At the GGA-PBEsol level, NaAgCl₂ [P4/mmm] (+0.8% equibiaxial strain in (110)) shows a theoretical smallest direct gap of 3.252 eV.

At the r²SCAN level, Ge₇Si [Amm2] (shear strain of +2.25% between the [001] and [100] directions) shows a theoretical smallest direct gap of 0.396 eV.

According to HSE06@PBE, Al₃GaSb₂As₂ [Fmm2] (+1.6% (001) biaxial strain, out-of-plane dimension fixed) has a theoretical smallest direct gap of 0.977 eV.

At the GGA-PBE level, HfWO₅ [Pmm2] (in the TiWO₅ lattice) shows a theoretical smallest direct gap of 0.156 eV.

According to GGA-PBEsol, Ge2SiN4 [I-42d] has a theoretical smallest direct gap of 2.552 eV.

At the HSE03 level, CuGaSSe [Pmm2] shows a theoretical smallest direct gap of 1.086 eV. Experiment gives CuGaSSe (I-42d) an optical gap of 1.92 eV (absorption).

According to GGA-PBE, SrPbZr₂O₆ [I4̄2m] (+1.5% equibiaxial strain in (001)) has a theoretical smallest direct gap of 3.373 eV.

According to DFT-LDA, an isolated sheet of GeBi₂Se₄ (remark: doubtful: the gap is so narrow that the bands may be crossed or inverted) has a theoretical smallest direct gap of 0.514 eV.

At the GW (G0W0@PBE) level, trilithium nitride [P6/mmm] (-3% equibiaxial strain in (101̄0)) shows a theoretical smallest direct gap of 2.227 eV.

At the HSE06@PBE level, In₃GaP₃As [Pmm2] (-1.2% equibiaxial strain in (001)) shows a theoretical smallest direct gap of 1.177 eV.

According to GGA-PBEsol, MgCd₂SnS₄ [P3m1] has a theoretical smallest direct gap of 1.341 eV.

At the HSE06@PBE level, 1T-platinum(IV) sulfide shows a theoretical smallest direct gap of 1.312 eV.

At the RPBE level, Li₆NI₃ [I4/m] shows a theoretical smallest direct gap of 2.716 eV.

At the GW (G0W0@PBE) level, GaBNP [P3m1] (P = 5 GPa) shows a theoretical smallest direct gap of 1.479 eV.

According to GGA-PBEsol, Ca2TiSnO6 [I4/m] (at 8 GPa) has a theoretical smallest direct gap of 3.453 eV.

According to PBE0, PbGeSi₂O₈ [P3m1] has a theoretical smallest direct gap of 3.351 eV.

At the DFT-LDA level, Na₃AsSe₃ [P2₁3] (+2.4% (001) biaxial strain, out-of-plane dimension fixed) (remark: doubtful: the k-points may have missed a band edge, or a crossing of bands) shows a theoretical smallest direct gap of 2.017 eV.

According to r²SCAN, Cs2AgBiCl6 double perovskite [Fm-3m] (-3.6% biaxial strain in the (111) plane, other dimensions held) has a theoretical smallest direct gap of 3.140 eV.

At the HSE06@PBE level, indium(II) telluride [P6₃/mmc] shows a theoretical smallest direct gap of 0.843 eV. In the lab, InTe (P63/mmc) shows a band gap of 1.8 eV (film, 2 layers, scanning tunnelling spectroscopy).

At the GGA-PBEsol level, ZrSnHf₂Si₄O₁₆ [Immm] (-2.4% equibiaxial strain in (001)) shows a theoretical smallest direct gap of 2.021 eV.

According to HSE06@PBE, t-zirconium oxide has a theoretical smallest direct gap of 6.237 eV. In experiments on ZrO2 (tetragonal, P42/nmc), the smallest direct gap is 5.87 eV (film, nanostructure, 5 nm layers in Al2O3 nanolaminate, Al2O3 absorption subtracted, optical transmission and reflection).

At the GGA-PBEsol level, Sn₂SSe [Pmn2₁] shows a theoretical smallest direct gap of 0.699 eV.

At the HSE06@PBE level, Sn₂HfZrO₆ [P4mm] shows a theoretical smallest direct gap of 2.973 eV.

According to GGA-PBE, InGaAl₂P₄ [Cm] has a theoretical smallest direct gap of 1.606 eV.

At the RPBE level, lanthanum lutetium oxide [P3m1] shows a theoretical smallest direct gap of 4.282 eV. As measured, LaLuO3 (Pnma) has an optical gap of 5.6 eV (at an unstated temperature, on a single crystal).

According to GGA-PBE, Li₂BiSbO₄ [Pmma] has a theoretical smallest direct gap of 0.761 eV.

At the B3LYP level, TiSiN₂O [Cc] (+2.4% equibiaxial strain in (010)) shows a theoretical smallest direct gap of 3.958 eV.

At the GGA-PBE level, PbSi₅N₈ [R3̄m] shows a theoretical smallest direct gap of 1.009 eV.

At the GGA-PBEsol level, KLaZr₂O₆ [I4̄2m] (+1.6% equibiaxial strain in (001)) shows a theoretical smallest direct gap of 3.430 eV.

At the HSE06@PBE level, SiGeCO₆ [P2] shows a theoretical smallest direct gap of 6.198 eV.

According to HSEsol, strontium dichloride [Pnnm] (in the CaCl₂ lattice) has a theoretical smallest direct gap of 6.867 eV. When unstrained SrCl2 (Fm-3m) is measured, the band gap is 7.5 eV (Cl K and L2).

According to rev-vdW-DF2, CdPtCl₆ [R3̄m] has a theoretical smallest direct gap of 1.729 eV.